DFT results

Formula, Space group, Theory, Result, measured
Hf2Br6Cl, C2, DFT-HSE06, calculated lowest direct bandgap 1.70 eV, -
Ba3Lu4O9, "R32, #155", DFT-r2SCAN, calculated lowest direct bandgap 3.60 eV, "Ba3Lu4O9 (R3): band gap = 5.64 eV (powder, diffuse reflectance)"
ordered Sn0.25Ge0.25Si0.5S2, "P-4, #81", DFT-HSE06, calculated lowest direct bandgap 3.48 eV, -
Cs2NaGaBr6, Fm-3m, r2SCAN+rVV10, calculated lowest direct bandgap 2.00 eV, -
LiMgP, "P4/nmm, #129", DFT-HSE06, calculated lowest direct bandgap 2.37 eV; density ρ 1.89 g/cc, -
BeF6Th, "Fm-3m, #225", DFT-HSE06, calculated lowest direct bandgap 9.14 eV, -
NaHF2 (sodium hydrogen fluoride), "R-3m, #166", DFT-HSE06, calculated lowest direct bandgap 9.22 eV, -
BaBeF4 (barium fluoroberyllate), "I41/a, #88", r2SCAN0, calculated lowest direct bandgap 11.24 eV; density ρ 4.45 g/cc; decomposition energy (negative if stable) 37 meV atom⁻¹, -
TiSbI3Br4, P63mc, DFT-HSE06, calculated lowest direct bandgap 2.39 eV, -
In2SnBr6, R3, DFT-HSE06, calculated lowest direct bandgap 3.22 eV; calculated band gap with SOC 2.67 eV, -
AuBrClTl, "Ima2, #46", DFT-r2SCAN, calculated lowest direct bandgap 1.83 eV, -
F2HfO2Rb2, "I4/mmm, #139", DFT-HSE06, calculated lowest direct bandgap 5.25 eV; density ρ 5.65 g/cc, -
F6GeHg2, "C2/m, #12", PBE0, calculated lowest direct bandgap 4.53 eV; density ρ 6.10 g/cc; decomposition energy (negative if stable) 16 meV atom⁻¹, -
F6KRb2Y, "Fm-3m, #225", DFT-HSE06, calculated lowest direct bandgap 8.13 eV; density ρ 3.31 g/cc; decomposition energy (negative if stable) 31 meV atom⁻¹, -
F6LaLiSr, "P3, #143", DFT-HSE06, calculated lowest direct bandgap 9.79 eV, -
Ag2PSe3, P312, DFT-HSE06, calculated lowest direct bandgap 1.47 eV, -
F6Lu3O4P, "C222, #21", DFT-HSE06, calculated lowest direct bandgap 7.48 eV, -
Sr2CuTeO6 (strontium copper tellurate), "I4/m, #87", DFT-HSE06, calculated lowest direct bandgap 3.67 eV, -
Al3Cs2F12K, "R-3m, #166", DFT-HSE06, calculated lowest direct bandgap 9.43 eV, -
Be2SiO4 (beryllium orthosilicate), "Pmn21, #31", DFT-HSE06, calculated lowest direct bandgap 8.13 eV; density ρ 2.99 g/cc; decomposition energy (negative if stable) 76 meV atom⁻¹, "Be2SiO4 (R-3): band gap = 8.5 eV (single crystal, 300 K, estimate from VUV reflection and luminescence excitation spectra); Be2SiO4 (phenakite, R-3): density = 2.98 g/cm³ (measured specific gravity)"
O2RbV, "I-42d, #122", DFT-HSE06, calculated lowest direct bandgap 1.82 eV, -
MnO(OH)2, C2/m, r2SCAN+U, calculated lowest direct bandgap 2.55 eV, -
BiBO3, P21/c, DFT-HSE06, calculated lowest direct bandgap 4.41 eV; density ρ 6.64 g/cc; decomposition energy (negative if stable) -11 meV atom⁻¹, -
RbSbF6, P42/mcm, DFT-r2SCAN, calculated lowest direct bandgap 6.33 eV, -
MoO(OH), Pmn21, DFT-HSE06, calculated lowest direct bandgap 2.38 eV, -
Li2BeF4 (lithium tetrafluoroberyllate), "Fd-3m, #227", DFT-HSE06, calculated lowest direct bandgap 11.54 eV, -
AcOI (actinium oxide iodide), "Pnma, #62", DFT-PBE, calculated lowest direct bandgap 3.66 eV, -
ordered Cs0.5Li0.5Cl, "I-4m2, #119", DFT-HSE06, calculated lowest direct bandgap 6.94 eV, -
CuO2Rb, "Cmcm, #63", DFT-PBE, calculated lowest direct bandgap 1.28 eV, -
ordered Rb0.5Na0.5MnP, "P4mm, #99", r2SCAN+rVV10, calculated lowest direct bandgap 0.76 eV, -
NaSb(BO3)2, R-3, DFT-r2SCAN, calculated lowest direct bandgap 4.81 eV, -
CrLiO8W2, "P2, #3", DFT-r2SCAN, calculated lowest direct bandgap 2.28 eV, -